When Ba3CaTe2Se2 (Pm, No. 6) is calculated with PET-MAD-S 1.6 (machine-learned potential), the E − E(Cmmm ordering) is -37.25 meV per atom. When HfVS3Se (Pm, No. 6) is calculated with rVV10, the net magnetization is 0.17 μ_B/atom. We ran PET-OMAD-S (machine-learned potential) on In4AlP2Sb3 (C2) and found that its VRH shear modulus G is 23.77 GPa, its Hill Young's modulus E_H is 61.82 GPa, its Poisson's ratio (Voigt–Reuss–Hill average) is 0.300, its H_V (empirical estimate) is 3.590 GPa, its polycrystalline longitudinal elastic wave velocity v_l is 4.007 km s⁻¹ and its transverse acoustic velocity v_T in polycrystalline form is 2.141 km s⁻¹. When cubic perovskite PbTiO3 is calculated with DFT-r2SCAN, the median optical excitation energy is 5.723 eV. We ran DFT-HSE06 on TiRhCoGa (I-4m2, No. 119) and found that its net magnetization is 0.00 μ_B/atom. When ordered Hf0.5Ti0.5Au (C2/m, No. 12) (uniaxial [100] strain of +3.6%) is calculated with DFT-PBEsol, the net magnetization is 0.33 μ_B/atom. When Li3POSe3 (Cm, No. 8) is calculated with SevenNet-0 (machine-learned potential), the VRH shear modulus G is 9.72 GPa, the Hill Young's modulus E_H is 25.58 GPa, the Poisson's ratio (Voigt–Reuss–Hill average) is 0.315, the polycrystalline longitudinal elastic wave velocity v_l is 3.383 km s⁻¹, the transverse acoustic velocity v_T in polycrystalline form is 1.757 km s⁻¹ and the θ_D from elastic constants is 215.4 K. We ran DFT-r2SCAN on Zr3TaNb8 (R3m, No. 160) ((10-10) biaxial strain, ε = -0.5%) and found that its near-Fermi-level density of states (DOS, window half-width ≈ 0.4 eV) is 1.456 states/eV per atom, its elastic strain energy is 0.443 meV per atom and its average in-plane stress (tensile positive) is -0.743 GPa. We ran DFT-r2SCAN on ScSi2 (Cmcm) and found that its density ρ is 3.327 g/cm^3, its mean nearest-neighbor separation is 2.571 angstrom, its cell length a is 3.740 angstrom, its b-axis length is 14.71 angstrom, its cell length c is 3.669 angstrom and its mean distance d_avg of the 10 nearest atoms from the Sc site is 2.818 angstrom. When tetragonal SrWO4 (uniaxial [110] strain of +1.5%) is calculated with AK13 (remark: doubtful), the electron effective mass is 4.16 m₀. When Ir2CdGa (Fm-3m, No. 225) is calculated with DFT-PBEsol (remark: without LO-TO splitting), the highest Γ-point phonon frequency is 211 cm⁻¹. When AuSnCo6In4 (P3m1) is calculated with DFT-r2SCAN, the net magnetization is 0.75 μ_B/atom. When TiPt2SSe5 (P3m1, No. 156) ((0001) biaxial strain, ε_∥ = +3%, ε_⊥ = 0) is calculated with r2SCAN+D3(BJ) (remark: doubtful: the average over energy may be far from the value at the Fermi level itself, and can even change the other way), the near-Fermi-level density of states (DOS, window half-width ≈ 0.2 eV) is 0.157 states/eV per atom. We ran DFT-PBEsol on Mn5Pt4Au (P4/mmm, No. 123) (magnetic moments reversed on every other (110) plane) and found that its calculated bandgap energy is 0.00 eV. When Ca6Sc2O (Fm-3m, No. 225) is calculated with vdW-DF3-opt1, the volume is 29.4 Å³ per atom. We ran v2-sregTM on VSn3Se8 (P2/m, No. 10) and found that its net magnetization is 0.08 μ_B/atom. We ran HSEsol on NiSi (Pmmn, No. 59) ([010]–[100] shear strain: +3.6%) and found that its calculated bandgap energy is 0.00 eV. In the lab, unstrained NiSi (Pnma) shows a band gap of 0 eV (a metal, no gap). When PdAgSn (P4/nmm, No. 129) is calculated with MACE-MPA-0 (machine-learned potential), the volume is 19.5 Å³ per atom. We ran DD-RSH-CAM on C8H12S4 (P-1, No. 2) and found that its calculated bandgap energy is 4.49 eV. We ran DFT-HSE06 on SrPbTeO6 (P312, No. 149) and found that its calculated bandgap energy is 3.46 eV. When Ti5Al2C3 MAX phase (uniaxial [11-20] strain of +2%) is calculated with OFR2, the near-Fermi-level density of states (DOS, window half-width ≈ 0.2 eV) is 0.336 states/eV per atom. When Cu2HgSnSe2Te2 (P1) (P1 order with 67% unlike pairs) is calculated with SOGGA (remark: doubtful: it includes the strain energy of another functional's geometry), the E − E(C2 ordering) is 3.768 meV per atom. When Ta8Re (I4/mmm, No. 139) is calculated with DFT-r2SCAN, the volume is 17.6 Å³ per atom. When D019 Ti3In (P6_3/mmc, No. 194) ((0001) biaxial strain, ε = -1%) is calculated with DFT-r2SCAN, the strain along the (0001) plane normal is 0.578 %. When Y3GaO (Pm-3m) is calculated with TM, the near-Fermi-level density of states (DOS, window half-width ≈ 0.2 eV) is 0.551 states/eV per atom. We ran SevenNet-0 (machine-learned potential) on SbGaCl6 (R-3, No. 148) and found that its E_form is -0.95 eV per atom. When Co6InSb (P4/mmm, No. 123) is calculated with PBEsol+DMFT, the maximum long-time d-shell magnetic moment in the paramagnetic phase is 1.282 μB, the largest instantaneous d-shell magnetic moment is 1.732 μB and the mass enhancement m*/m is 3.470. When Ti3Ni5Al4 (Pmm2, No. 25) is calculated with BEEF-vdW, the calculated bandgap energy is 0.00 eV. We ran HSE06+BSE on B8 BaO and found that its power reflection coefficient at 589 nm is 14.01 % and its n(589 nm) is 2.197. In the lab, BaO (rock-salt, Fm-3m) shows a refractive index of 1.98 (at 589 nm). When AsTe2 (R-3m) is calculated with r2SCAN+D3(BJ), the density ρ is 6.653 g/cm^3, the mean nearest-neighbor separation is 2.871 angstrom, the cell length a is 3.948 angstrom and the mean distance d_avg of the 3 nearest atoms from the Te site is 2.871 angstrom. We ran DFT-HSE06 on Sr2CaTi3O9 (Pm, No. 6) and found that its calculated bandgap energy is 3.70 eV. When KRbCu2C4 (P4/mmm, No. 123) is calculated with DFT-r2SCAN, the strong-absorption onset (α = 10 μm⁻¹) is 2.234 eV, the power reflection coefficient at 589 nm is 20.30 %, the n(589 nm) is 2.635, the imaginary refractive index (589 nm) is 0.103, the n(193 nm) is 1.508 and the imaginary refractive index (193 nm) is 0.364.